Simulation summary

* ZrSr₂O₂Se₂ (space group I4/mmm, no. 139): HSE06 calculated band gap 2.83 eV
* C₁₀H₈Br₂F₂N₂Pd (space group P1̄, no. 2): r2SCAN+rVV10 calculated band gap 2.60 eV
* NbMo₄N₄ (space group I4/m, no. 87): r²SCAN calculated band gap 0.00 eV
* ordered Ba₂Ir₂GaSi₀.₅Ge₀.₅ (space group I4mm, no. 107): PBEsol calculated band gap 0.00 eV
* TlU₂Se₆ (space group Immm, no. 71), +3.6% (001) biaxial strain, out-of-plane dimension fixed: PBEsol calculated band gap 0.00 eV
* yttrium tantalate (space group P4̄m2, no. 115), under an applied pressure of 7.5 GPa: r²SCAN calculated band gap 2.78 eV [observed: YTaO4 (phase not stated) at ambient pressure: optical gap = 5.1 eV (absorbance spectrum)]
* PbRuBa₂S₆ (space group P4/mmm, no. 123), under an applied pressure of 1 GPa: HSE06 calculated band gap 0.00 eV
* HfZnN₂ (space group P3m1, no. 156): LDA calculated band gap 2.15 eV
* potassium hexafluorostannate (space group Fm3̄m, no. 225): WC calculated band gap 5.62 eV
* nitrogen (space group P1̄, no. 2), uniaxial strain ∥ [010]: -0.75%: HSE06+D3(BJ) calculated band gap 8.90 eV [observed: N2 (Pa-3): optical gap = 8.5 eV (film, 6 K, VUV absorption)]
* NbW7 (space group P4/mmm), at 8 GPa: r2SCAN+SOC calculated band gap 0.00 eV
* phosphorus oxybromide (space group Pmn2₁, no. 31): DD-PBE0 calculated band gap 6.75 eV
* ordered PbS₀.₄Se₀.₂Te₀.₄ (space group I4mm, no. 107): r²SCAN calculated band gap 0.78 eV
* Ag₅SbO₄Se (space group P4/nmm, no. 129): HSE06 calculated band gap 0.80 eV
* Al₃Mn₃SiGe₂ (space group Amm2, no. 38): HSE06 calculated band gap 1.90 eV
* SnZr₂HfTe₈ (space group P2/m, no. 10): rVV10 calculated band gap 0.00 eV